Within DFT-HSE06, RbLiGeF6 (P312, No. 149) ((11-20) biaxial strain, ε = +2%) is found to have a calculated energy band gap of 8.56 eV.
Fe3S4 (R-3m, No. 166) was studied in rVV10, where its mass density equals 4.631 g/cm³, its lattice parameter a equals 3.271 Å and its length of lattice vector c equals 34.34 Å. Experimentally, Fe3S4 (R-3m) has a = 3.47, c = 34.5 Å (single crystal, single-crystal X-ray precession photographs). Experimentally, Fe3S4 (greigite, Fd-3m) has a density of 4.049 g/cm³.
Within DFT (LDA), Ge2S2SeTe (Cm, No. 8) is found to have an average DOS within approximately ±0.2 eV of the Fermi level of 0.316 states/eV per atom.
β-NbPt3 (P = 5 GPa) was studied in DFT-r2SCAN, where its lattice parameter a equals 4.870 Å, its lattice parameter b equals 5.539 Å, its length of lattice vector c equals 9.292 Å, its mass density equals 18.29 g/cm³, its mean nearest-neighbour (NN) spacing equals 2.746 Å and its shortest Nb–neighbor distance in the first coordination shell equals 2.720 Å. Experimentally, NbPt3 (P21/m) has b = 5.537 Å (on the paper's own axes).
Within PBE0, Tb2O2S (I4/mmm, No. 139) is found to have a total magnetic moment per atom of 2.40 μ_B/atom.
Within DFT-r2SCAN, Sc4SnPTe2 (P2/m) is found to have a formation energy from the elements of -1.28 eV per atom.
Within r2SCAN+D3(BJ), HBr phase III ((001) biaxial strain, ε = +1.2%) (remark: doubtful) is found to have an average volume per atom of 22.3 A^3/atom. In experiments on unstrained HBr (Cmc21), the volume is 23.36 Å³/atom (diffraction).
MgNi6Ga (P4/mmm, No. 123) was studied in AM05, where its total magnetic moment per atom equals 0.26 μ_B/atom.
PtIn4 (Im-3m) was studied in DFT-PBEsol, where its frequency of the lowest Γ-point optical mode (negative values denote imaginary frequencies) equals -36.93 cm⁻¹.
Within DFT-HSE06, La6SiPb2 (Amm2, No. 38) is found to have a formation energy from the elements of -0.63 eV per atom.
Within rev-vdW-DF2, CP2OSe2 (P2_12_12_1, No. 19) is found to have a bulk modulus B of 9 GPa.
Within DFT-r2SCAN, Hg2Sn2S3Te (P4mm, No. 99) is found to have a formation energy from the elements of -0.22 eV per atom.
Cs2CuAuCl2Br4 (I4/mmm, No. 139) (uniaxial strain ∥ [100]: -1%) was studied in MACE-MPA-0 (machine-learned potential), where its average volume per atom equals 34.6 A^3/atom.
Within DFT-PBEsol, CrWN2 (Cm, No. 8) ((001) biaxial strain, ε = -2.25%) is found to have an average volume per atom of 9.0 A^3/atom.
Within DFT (LDA), FeCuGa2 (P4/mmm, No. 123) (uniaxial strain ∥ [001]: +2.4%) (remark: doubtful: it relaxed to a cell whose proportions differ from the given one's by over 8%) is found to have a total magnetic moment per atom of 0.18 μ_B/atom.
Within DFT-PBEsol, ZrCo5 (F-43m) is found to have an average volume per atom of 12.1 A^3/atom.
Nb2Mn (I4/mmm) was studied in DFT-PBEsol, where its average DOS within approximately ±0.2 eV of the Fermi level equals 0.542 states/eV per atom and its mean magnitude of the group velocity on the Fermi surface equals 5.671 10⁵ m/s.
Within r2SCAN+rVV10, NbSnS2Se2 (P-3m1, No. 164) is found to have a formation energy from the elements of -0.76 eV per atom.
Within DFT-HSE06, Mo3MnSe8 (R-3m, No. 166) (remark: doubtful) is found to have a largest local magnetic moment (spin contribution) of 3.879 μ_B.
L12 PtNi3 (Pm-3m, No. 221) (ferromagnetic (111) planes stacked antiferromagnetically) was studied in DFT-PBEsol, where its mass density equals 13.34 g/cm³ and its mean nearest-neighbour (NN) spacing equals 2.537 Å.
Within SevenNet-0 (machine-learned potential), Cu4Ba2SrCaBi4 (C2/m, No. 12) is found to have a frequency of the lowest Γ-point optical mode (negative values denote imaginary frequencies) of 23.99 cm⁻¹.
Within rSCAN, Ta2N (P-31m) (-1.5% biaxial strain in the (0001) plane) is found to have a calculated energy band gap of 0.00 eV. Experimentally, unstrained Ta2N (phase not stated) has a band gap of 0 eV (metallic, no gap).
InSn3 (I-42d, No. 122) was studied in HSE12+SOC (remark: doubtful: the k-mesh, or the interpolation on it, may be too coarse), where its average DOS within approximately ±0.2 eV of the Fermi level equals 0.412 states/eV per atom.
Mo2Cr2C3 (C2/m, No. 12) was studied in SevenNet-l3i5 (machine-learned potential) (remark: without LO-TO splitting), where its highest optical phonon frequency at Γ equals 710 cm⁻¹.
Within DFT-r2SCAN, rhombohedral Ba2BiTaO6 (P = 2 GPa) is found to have a median optical transition energy of 7.211 eV.
Within DFT-PBEsol, FeCo3Al2 (P4/mmm, No. 123) (uniaxial strain ∥ [001]: +1%) is found to have an average DOS within approximately ±0.2 eV of the Fermi level of 0.400 states/eV per atom, a spin polarisation in the vicinity of the Fermi level of 17.73 %, a largest local magnetic moment (spin contribution) of 2.765 μ_B, a MCA energy (positive for easy-axis anisotropy) of 0.035 meV/atom, a MCA energy density (+ easy axis, − easy plane) of 0.491 MJ/m³ and an orbital moment of the most magnetic element of 0.051 μ_B.
Within DFT-PBEsol, Cd3HgS2Se2 (R3m, No. 160) is found to have a formation energy from the elements of -0.47 eV per atom.
Within DFT-HSE06, Y4Ir3Au (P4/mmm, No. 123) (remark: doubtful) is found to have an average DOS within approximately ±0.2 eV of the Fermi level of 0.346 states/eV per atom.
Within DFT-r2SCAN, MgTaIr2 (Fm-3m) is found to have a calculated energy band gap of 0.00 eV.
Within DFT-HSE06, Co3NiAl2 (Cm, No. 8) ((100) biaxial strain, ε = -1.6%) is found to have a total magnetic moment per atom of 0.98 μ_B/atom.
Ru2BiO6 (P-31m) (+2% biaxial strain in the (0001) plane) was studied in DFT-r2SCAN, where its ΔE vs. the undeformed cell equals 6.983 meV/atom and its average in-plane normal stress (+ tensile, − compressive) equals 4.707 GPa.
Within DFT-HSE06, MgCd2ZnS4 (P-42m) is found to have a formation energy from the elements of -0.98 eV per atom.